Calculated properties

| Compound | Space group | Method | Cell volume per atom [Å^3/atom] | expt. |
|---|---|---|---|---|
| ZnSO4 | F-43m | MACE-MPA-0+D3(BJ) (machine-learned potential) | 20.4 | ZnSO4 (Pnma): volume 11.55 Å³/atom (diffraction) |
| NbBiBa<sub>2</sub>O<sub>6</sub> | P4/mmm, #123 | PBE | 16.3 | - |